First-principles data

crystal; space group; system; method; remark; result; experiment
NiPt2Ti3Si3; Imm2; (100) slab, 8.1 Å film; DFT-HSE06; -; calculated smallest direct gap 0.247 eV; -
CuIr; C2/m; (100) slab, 4.3 Å film; DFT-PBEsol; -; electron work function 5.33 eV; -
hcp Co; P63/mmc; (0001) slab, 6.0 Å film; DFT-PBEsol; -; "mean nearest-neighbor separation 2.407 Å; vertical distance between the film's topmost and bottommost nuclei 3.895 Å; separation of the closest pair of atoms 2.407 Å"; -
Zr2Ta3C5; R-3m; -; optB88-vdW; doubtful: it includes the strain energy of another functional's geometry; E_f -0.91 eV atom⁻¹; -
orthorhombic WP2; -; W-site Cr, 1 in 12; DFT-PBEsol; -; mean density of states in a window of roughly ±0.4 eV centred on EF 0.199 states/eV per atom; -
chalcopyrite MgSiAs2; I-42d; Cd substituting for Mg, 1 in 10; DFT-PBEsol; -; "calculated widest gap in the density of states around EF 1.079 eV; calculated occupied-unoccupied gap 1.079 eV"; undoped MgSiAs2 (I-42d): band gap 1.83 eV
Zn2BaO3; Immm; -; GAM; -; "shear modulus (VRH average) 44.75 GPa; VRH-averaged elastic modulus E 117.0 GPa; VRH Poisson's ratio 0.307"; -
Ga8P3As3Sb2; Amm2; neutral Ga vacancy (next to 4 As), 32-atom cell, from the pure elements; DFT-PBEsol; doubtful; E_f 2.81 eV; -
β-BeH2O2; -; -; GW (G0W0@r2SCAN); -; "calculated widest gap in the density of states around EF 8.770 eV; calculated occupied-unoccupied gap 8.770 eV"; -
HgIn4Se3; Pmn21; (110) slab, 12.0 Å film; DFT-r2SCAN; -; electron affinity 3.87 eV; -
2H-CdI2; P-3m1; sheet, 4 layers; r2SCAN+rVV10; -; energy of cleavage 0.20 J/m2; -
ZnYMg; P31m; Mg-site Cd, 1 in 9; PET-OMat-S (machine-learned potential); -; substitutional energy -0.33 eV; -
InGa3P3As; R3m; Si substituting for As, 1 in 4; MN15; -; calculated occupied-unoccupied gap 0.000 eV; -
ordered MoSe1.5Te0.5; Pm; Mo-site W (next to 2 Mo, 5 Se and 1 Te), 1 in 8; DFT (LDA); doubtful: it includes the strain energy of another functional's geometry; substitutional energy 0.43 eV; -
ZnScY2; P4mm; -; PET-OMAD-S (machine-learned potential); -; "shear modulus (VRH average) 28.79 GPa; VRH-averaged elastic modulus E 71.94 GPa; elastic modulus C11 81.12 GPa; elastic modulus C12 24.05 GPa; elastic modulus C13 38.33 GPa; elastic modulus C33 67.35 GPa"; -
laurionite-type HPbOI; -; (010) slab, 10.4 Å film; rMS-RPBEl; -; electron affinity 2.24 eV; -
Bi4Y5S; I4/m; -; DFT-r2SCAN; -; "unit cell dimension a 9.746 Å; cell parameter along the c axis 6.217 Å; density ρ 7.381 g cm⁻³; mean nearest-neighbor separation 3.006 Å; separation of the closest pair of atoms 2.928 Å"; -
Sn4AsSeS2; P2/m; neutral S-on-As antisite defect, 32-atom cell; DFT-PBEsol; -; mean density of states in a window of roughly ±0.4 eV centred on EF 0.319 states/eV per atom; -
CdAg2SiS3Se; Cm; -; WC; doubtful: it includes the strain energy of another functional's geometry; E_f -0.41 eV atom⁻¹; -
V2Mo13; P-1; (110) surface, 8.3 Å film; HSE12s; -; mean density of states in a window of roughly ±0.2 eV centred on EF 0.668 states/eV per atom; -
V3Ti4C3N4; R3m; -; r2SCAN+SOC; -; mean density of states in a window of roughly ±0.4 eV centred on EF 0.486 states/eV per atom; -
SnPb3S3Se; R3m; (11-20) slab, 8.4 Å film; DFT-HSE06; -; IP 4.77 eV; -
AuPd2Y2; P4/mbm; (100) slab, 14.8 Å film; DFT-r2SCAN; -; mean density of states in a window of roughly ±0.2 eV centred on EF 0.589 states/eV per atom; -
InMoO4; P21/c; (001) slab, 3.6 Å film; DFT-r2SCAN; -; largest on-site spin moment 0.780 μB; -